{"formula": "Ti5Ta", "sg": "P-62m", "case": "-2.4% uniaxial strain along [0001]", "xc": "HSE12s", "computed band gap [eV]": 0.00}
{"formula": "TiAlAuSe₄", "sg": "I4̄", "xc": "CAM-B3LYP", "computed band gap [eV]": 4.29}
{"formula": "Mg₂SiTe₄", "sg": "I4̄2m", "xc": "RS-DDH", "computed band gap [eV]": 2.55}
{"formula": "sigma-phase AlTa₂", "case": "+2.4% isotropic strain within the (001) plane", "xc": "r²SCAN-L", "computed band gap [eV]": 0.00, "experiment": "unstrained AlTa2 (P42/mnm): band gap 0 eV (metallic, no gap)"}
{"formula": "N", "sg": "P6₃/mmc", "case": "-2% isotropic strain within the (0001) plane", "xc": "HSE06+D3", "computed band gap [eV]": 9.19, "experiment": "N2 (Pa-3): optical gap 8.5 eV (film, 6 K, VUV absorption)"}
{"formula": "Bi₃SnGaZn", "sg": "Imm2", "xc": "HSEsol", "computed band gap [eV]": 0.00}
{"formula": "PtNb", "sg": "Pm3̄m", "xc": "HSEsol", "computed band gap [eV]": 0.00, "experiment": "PtNb (phase not stated): band gap 0 eV (a metal, no gap)"}
{"formula": "ordered Hf₂Te₀.₅S₀.₅", "sg": "Pmma", "xc": "hybrid DFT (HSE06)", "computed band gap [eV]": 0.00}
{"formula": "ordered Hf₀.₅Zr₀.₅CoZn", "sg": "Amm2", "case": "shear strain of +4.5% between the [010] and [100] directions", "xc": "DFT (r2SCAN)", "computed band gap [eV]": 0.00}
{"formula": "SnSc₂YC", "sg": "P4/mmm", "xc": "hybrid DFT (HSE06)", "computed band gap [eV]": 0.00}
{"formula": "WC-type ZrSe", "xc": "DFT (LDA)", "computed band gap [eV]": 0.00}
{"formula": "PbAg₂BaSSe₃", "sg": "Cm", "xc": "hybrid DFT (HSE06)", "computed band gap [eV]": 0.00}
{"formula": "AlGa₄AsN₆", "sg": "R3", "xc": "hybrid DFT (HSE06)", "computed band gap [eV]": 1.63}
{"formula": "Sn₃Ni₄MgCa₂", "sg": "P4̄m2", "xc": "DFT (r2SCAN)", "computed band gap [eV]": 0.00}
{"formula": "Ge2SnSe2Te2", "sg": "C2/m", "case": "on the lattice of Ge2PtSe2Te2", "xc": "hybrid DFT (HSE06)", "computed band gap [eV]": 0.00}
{"formula": "CsB3S5", "sg": "P1", "case": "+1.5% uniaxial strain along [100]", "xc": "DFT (LDA)", "computed band gap [eV]": 2.33}